Computed values

wurtzite-structure AlN containing 4.17 at.% beryllium and 4.17 at.% germanium relative to total cations, zero stress, one Al44Be2Ge2N48 special quasirandom structure (SQS); r2SCAN (remark: not checked against measurements); lattice constant a 3.098 Å; lattice constant c 4.969 Å
polar orthorhombic Hf0.5Zr0.5O2 with Ge substituting for 3.12% of the cations, zero stress, one Zr16Hf15GeO64 special quasirandom structure (SQS); PBEsol (remark: not checked against measurements); lattice constant a 5.252 Å; lattice constant b 5.025 Å; lattice constant c 5.051 Å
Sc-doped wurtzite GaN with Sc on 50% of cation sites, (0001)-oriented film at -2% biaxial strain, single Ga24Sc24N48 special quasirandom structure; PBEsol (remark: not checked against measurements); lattice constant a 3.313 Å; lattice constant c 5.253 Å
wurtzite-structure AlN containing 8.33 at.% zinc and 8.33 at.% tin relative to total cations, zero stress, one Al40Zn4Sn4N48 special quasirandom structure (SQS); r2SCAN (remark: not checked against measurements); lattice constant a 3.153 Å; lattice constant c 5.058 Å
Zr2Zn (space group I4/mmm); RPBE (remark: the lattice has imaginary phonons at 295 K in one or more functionals); lattice constant a 3.319 Å; lattice constant c 11.472 Å; vs experiment: a = 3.3, c = 11.26 Å (MoSi2 type)
orthorhombic ScPtGa (space group Pnma), cell setting with b < a < c; r2SCAN; lattice constant a 6.366 Å; lattice constant b 4.336 Å; lattice constant c 7.506 Å; vs experiment: a = 6.308, b = 4.334, c = 7.514 Å (Guinier powder XRD, on the paper's own axes)
polar o-HfO2 co-doped with cation-site Nb (12.5%) and anion-site N (6.25%), zero stress, one Hf28Nb4O60N4 special quasirandom structure (SQS); r2SCAN (remark: not checked against measurements); lattice constant a 5.241 Å; lattice constant b 5.012 Å; lattice constant c 5.054 Å
strontium-doped Hf0.5Zr0.5O2 in the polar Pca2_1 phase, Sr on 3.12% of cation sites with compensating V_O on 1.56% of O sites, (001)-oriented film at -1% biaxial strain, single Zr16Hf15SrO63 special quasirandom structure; PBEsol (remark: not checked against measurements); lattice constant a 5.200 Å; lattice constant b 4.990 Å; lattice constant c 5.115 Å
Ruddlesden-Popper Sr2TiO4 with 1 La and 1 Na substituting for Sr per 4 formula units, lowest arrangement found, stress-free, space group Cm, the ideal Ruddlesden-Popper cell's axes a ≤ b; r2SCAN+rVV10 (remark: not checked against measurements); lattice constant a 3.859 Å; lattice constant b 3.860 Å; lattice constant c 12.540 Å; volume per formula unit 93.41 Å³; mean bond angle at the anions that join octahedra 174.0 degrees
In-doped wurtzite AlN with In on 16.7% of cation sites, (0001)-oriented film at -1% biaxial strain, single Al40In8N48 special quasirandom structure; PBEsol (remark: not checked against measurements); lattice constant a 3.147 Å; lattice constant c 5.143 Å
zinc-blende-type AlN alloyed with Y at a cation fraction of 33.3%, zero stress, one Al32Y16N48 special quasirandom structure (SQS); r2SCAN+rVV10 (remark: not checked against measurements); lattice constant a 4.649 Å
Mg-doped wurtzite ZnO with Mg on 50% of cation sites, (0001)-oriented film at 0% biaxial strain, single Zn24Mg24O48 special quasirandom structure; r2SCAN+rVV10 (remark: not checked against measurements); lattice constant a 3.247 Å; lattice constant c 5.133 Å
LaScO3 with the perovskite structure, space group 62 (Pnma), zero applied stress, pseudo-cubic basis with c ≥ b ≥ a; r2SCAN+rVV10; lattice constant a 4.036 Å; lattice constant b 4.045 Å; lattice constant c 4.045 Å; volume per formula unit 66.01 Å³
(Li, Zr)-codoped GaN in the rocksalt structure (2.08% and 4.17% of cation sites, respectively), zero stress, one Ga45Zr2LiN48 special quasirandom structure (SQS); LDA (remark: not checked against measurements); lattice constant a 4.205 Å
rutile TiO2 with 1 Ge for Ti in 8 formula units, (001) film at -2% biaxial strain, space group C2/m, the ideal rutile cell's axes a ≤ b; LDA (remark: not checked against measurements); lattice constant a 4.442 Å; lattice constant b 4.442 Å; lattice constant c 2.958 Å; volume per formula unit 29.18 Å³; largest deviation of a cell angle from 90° 0.1 degrees
zinc-blende-type Al0.75Sc0.25N alloyed with Lu at a cation fraction of 2.08%, zero stress, one Al35Sc12LuN48 special quasirandom structure (SQS); PBEsol (remark: not checked against measurements); lattice constant a 4.509 Å
wurtzite-structure AlN containing 16.7 at.% calcium and 16.7 at.% titanium relative to total cations, (0001)-oriented film at +1% biaxial strain, single Al32Ca8Ti8N48 special quasirandom structure; r2SCAN+rVV10 (remark: not checked against measurements); lattice constant a 3.282 Å; lattice constant c 5.049 Å
Y- and Ta-codoped o-ZrO2 (Pca2₁), Y at 6.25% and Ta at 6.25% of the cation sublattice, (001)-oriented film at 0% biaxial strain, single Zr28Y2Ta2O64 special quasirandom structure; r2SCAN+rVV10 (remark: not checked against measurements); lattice constant a 5.274 Å; lattice constant b 5.069 Å; lattice constant c 5.091 Å
Ga0.75Sc0.25N with 16.7% cation-site La doping in the layered-hexagonal (h-BN-type) phase, layers held planar, zero stress, one Ga28Sc12La8N48 special quasirandom structure (SQS); PBEsol (remark: not checked against measurements); lattice constant a 3.565 Å; lattice constant c 4.770 Å
anatase TiO2 with 2 P for Ti and 2 N for O in 8 formula units, lowest arrangement found, stress-free, space group P21, the ideal anatase cell's axes a ≤ b; PBEsol (remark: not checked against measurements); lattice constant a 3.724 Å; lattice constant b 3.724 Å; lattice constant c 9.942 Å; volume per formula unit 34.23 Å³; largest deviation of a cell angle from 90° 4.6 degrees
hexagonal LuAuSi (space group P-6m2); r2SCAN; lattice constant a 4.280 Å; lattice constant c 7.187 Å; vs experiment: a = 4.267 Å (single crystal, single-crystal diffractometry)
wurtzite Al0.83Sc0.17N with Ga on 33.3% of the cation sites, stress-free, one quasi-random Al24Ga16Sc8N48 cell; r2SCAN+rVV10; lattice constant a 3.198 Å; lattice constant c 5.091 Å
wurtzite AlN with Zn on 25% of the cation sites and Ta on 12.5% of the cation sites, stress-free, one quasi-random Al30Zn12Ta6N48 cell; LDA (remark: not checked against measurements); lattice constant a 3.165 Å; lattice constant c 5.032 Å
wurtzite-structure GaN containing 16.7 at.% magnesium and 16.7 at.% silicon relative to total cations, (0001)-oriented film at +2% biaxial strain, single Ga32Mg8Si8N48 special quasirandom structure; LDA (remark: not checked against measurements); lattice constant a 3.206 Å; lattice constant c 5.035 Å